First-principles data

When Si2CGe (space group Cm) is calculated with DFT-r2SCAN, the a is 11.44 angstrom, the b lattice parameter is 3.435 angstrom, the unit-cell edge length c is 6.163 angstrom, the mass per unit volume is 3.919 g/cm^3, the mean nearest-neighbour (NN) spacing is 2.028 angstrom and the β (conventional cell) is 99.68 deg. When dolomite CaMgC2O6 is calculated with DFT-PBEsol, the volume is 11 Å³ per atom. Experimentally, it has a volume of 10.67 Å³/atom (297 K, diffraction). When HfZrTi2O8 (space group Imm2) is calculated with DFT-PBE, the average electron effective mass is 1.28 m_e. When NbMoS2Se2 (space group P3m1) is calculated with optB88-vdW, the volume is 21 Å³ per atom. We ran GFN1-xTB (tight binding) on hexagonal indium mononitride (remark: without LO-TO splitting) and found that its top zone-centre optical mode is 432 cm⁻¹. As measured, InN (F-43m) has a highest zone-centre phonon of 457 cm⁻¹ (film, Raman scattering). When the magnesium lanthanum yttrium oxide MgLaYO4 (space group I4mm) is calculated with WC, the computed electronic band gap is 2.7 eV. We ran DFT (LDA) on ZnZr2 (space group I4/mmm) and found that its DOS near E_F (about ±0.2 eV) is 1.118 states/eV per atom and its Fermi-surface average of v_F is 3.212 10⁵ m/s. When Hf3SnS8 (space group P-3m1) (+3% biaxial strain in the (0001) plane, other dimensions held) is calculated with DFT-PBEsol, the computed smallest valence-to-conduction band gap at the same k-point is 1.709 eV.